Within r2SCAN meta-GGA, Ti4ZnInN2 [P-6m2] (-3% uniaxial strain along [1-100]) is found to have a volume of 13.4 Å^3/atom.
Within HISS+SOC, tetragonal BaSn₂Ge₂ [I4/mmm, No. 139] is found to have a volume of 28.4 Å^3/atom.
Within GGA-PBEsol, rhombohedral germylrubidium [R3m, No. 160] (same cell size and shape as CsGeH₃) (remark: without LO-TO splitting) is found to have a highest Γ-point phonon frequency of 1615 cm^-1.
Within MACE-MPA-0 (machine-learned potential), YLuO2H2 [P-4m2] (remark: without LO-TO splitting) is found to have a highest Γ-point phonon frequency of 1128 cm^-1.
Within r2SCAN meta-GGA, trigonal GaAl₂N₂P [P3m1, No. 156] (under uniaxial strain of -2.25% in the [112̄0] direction) (remark: doubtful) is found to have a direction-averaged ωp of 1.805 eV and a ρ0λ averaged over transport directions of 89.03 10⁻¹⁶ Ω m².
tetragonal Ba₂IrAuN [P4/mmm, No. 123] was studied in GGA-PBEsol, where its enthalpy of formation equals -0.66 eV atom⁻¹.
monoclinic strontium metavanadate [C2/m, No. 12] was studied in HSE06 hybrid DFT, where its calculated smallest direct gap equals 4.574 eV.
Within r2SCAN meta-GGA, rhombohedral In₅GaNP₄As [R3, No. 146] is found to have a density of 5.108 g/cm3, an average distance from each atom to its closest neighbor of 2.323 angstrom, a unit cell dimension a of 6.979 angstrom, a lattice constant c of 19.81 angstrom, a mean In NN distance of 2.270 angstrom and a mean Ga NN distance of 2.340 angstrom.
tetragonal ordered Sn₀.₅Ge₀.₅S₂ [I4̄, No. 82] ((100)-plane biaxial strain: +4.5%) was studied in HSE06+BSE, where its binding energy of the lowest Q = 0 exciton equals 0.466 eV, its optical gap (lowest bright exciton) equals 2.843 eV and its index of refraction n at a wavelength of 589 nm accounting for electron-hole attraction equals 2.577.
rhombohedral ordered Cd₀.₆Zn₀.₄S₀.₈Se₀.₂ [R3m, No. 160] (ε = -1.5% along [112̄0], all other strain components zero) was studied in MACE-MPA-0 (machine-learned potential), where its lowest q = 0 optical phonon frequency ν_opt (minus sign if imaginary) equals 22.75 cm^-1.
Within PET-OMAD-S (machine-learned potential), cubic MgNi₂Al [Fm3̄m, No. 225] is found to have a VRH shear modulus G of 43.23 GPa, a Hill Young's modulus EH of 116.3 GPa, a C11 of 142.8 GPa, a C12 of 116.8 GPa, a C44 of 90.80 GPa and a ν_VRH of 0.345.
rhombohedral LaOH [R3̄m, No. 166] was studied in r2SCAN meta-GGA (remark: without LO-TO splitting), where its highest Γ-point phonon frequency equals 923 cm^-1.
monoclinic Ra₂YBiO₆ [C2/m, No. 12] was studied in DSH, where its calculated E_gap equals 4.94 eV.
Within DFT-LDA, cubic ScNi₄Cu [F4̄3m, No. 216] (under an applied pressure of 4 GPa) is found to have a volume of 11.4 Å^3/atom.
When AgInSe2 (I-42d) is measured, the band gap is 1.2 eV (chalcopyrite, 298 K). tetragonal silver indium diselenide was studied in r2SCANh, where its calculated smallest direct gap equals 0.985 eV.
Within DFT-LDA, cubic TaW [Fd3̄m, No. 227] is found to have a density of states N(E) averaged over approximately EF ± 0.2 eV of 0.661 states/eV per atom and a ⟨vF⟩ of 7.216 10⁵ m/s.
Within r2SCAN meta-GGA, InGa5PBi5 [Pmm2] is found to have a density of 6.912 g/cm3, an average distance from each atom to its closest neighbor of 2.688 angstrom, a unit cell dimension a of 4.417 angstrom, a b-axis lattice constant of 4.424 angstrom, a lattice constant c of 18.92 angstrom and a Bi-site bond length averaged over the 4 nearest neighbours of 2.759 angstrom.
Within HSE06 hybrid DFT, rhombohedral MgCdZnSe₃ [R3m, No. 160] (same cell size and shape as MgCdZnS₃) (remark: without LO-TO splitting) is found to have a highest Γ-point phonon frequency of 358 cm^-1.
As measured, unstrained InP (F-43m) has a volume of 25.03 Å³/atom (diffraction). Within r2SCAN meta-GGA, B1 indium(III) phosphide ((110)-plane biaxial strain: -0.5%) is found to have a volume of 20.6 Å^3/atom.
Within TM, tetragonal ordered Ga₀.₈Al₀.₂N [I4̄m2, No. 119] (under an applied pressure of 8 GPa) is found to have a volume of 10.8 Å^3/atom.
Within HISS, rhombohedral FrScSe₂ [R3̄m, No. 166] is found to have a conduction-band effective mass of 0.45 m₀.
Within r2SCAN+rVV10, tetragonal NiAgTe [P4/nmm, No. 129] is found to have a density of states N(E) averaged over approximately EF ± 0.2 eV of 0.521 states/eV per atom.
Within GGA-PBEsol, MgZn2Al3 [P2/m] is found to have a density of states N(E) averaged over approximately EF ± 0.4 eV of 0.342 states/eV per atom.
trigonal YSc₃In₂N₆ [P3m1, No. 156] (under biaxial strain of +4.5% in the (101̄0) plane, other dimensions fixed) was studied in HSE06 hybrid DFT, where its calculated E_gap equals 1.43 eV.
CaAgZnAl2 [Imm2] was studied in GGA-PBEsol, where its resistivity ρ at 300 K equals 11.2 uOhm cm.
Rb2Ag2SeTe [P-6m2] (-3% biaxial strain in the (10-10) plane) was studied in DFT-LDA, where its volume equals 28.2 Å^3/atom.
Within HSE06 hybrid DFT, tetragonal rutile vanadium dioxide (under an applied pressure of 2.5 GPa) is found to have a lowest q = 0 optical phonon frequency ν_opt (minus sign if imaginary) of -193.2 cm^-1.
tetragonal CaRuIrAs₂ [I4̄m2, No. 119] was studied in PET-OMAD-S (machine-learned potential), where its VRH shear modulus G equals 43.71 GPa, its Hill Young's modulus EH equals 113.0 GPa, its C11 equals 203.2 GPa, its C12 equals 83.32 GPa, its C13 equals 57.29 GPa and its C33 equals 91.58 GPa.
As measured, BaAl2O4 (P6322) has a volume of 14.88 Å³/atom (diffraction). Within rigid-ion Morse (force field), high-temperature hexagonal barium monoaluminate is found to have a volume of 14.8 Å^3/atom.
Within DFT-LDA, cubic Ba₄O₃ [P4̄3m, No. 215] ((111)-plane biaxial strain: +2.4%) is found to have a strain energy per atom of 5.064 meV per atom and an average in-plane stress (tensile positive) of 1.197 GPa.
Within r2SCAN meta-GGA, rhombohedral Pd₃B₂ [R3̄c, No. 167] is found to have a density of states N(E) averaged over approximately EF ± 0.2 eV of 0.156 states/eV per atom.
Within r2SCAN meta-GGA, tetragonal MoAl₄ [I4/m, No. 87] is found to have a calculated E_gap of 0.00 eV.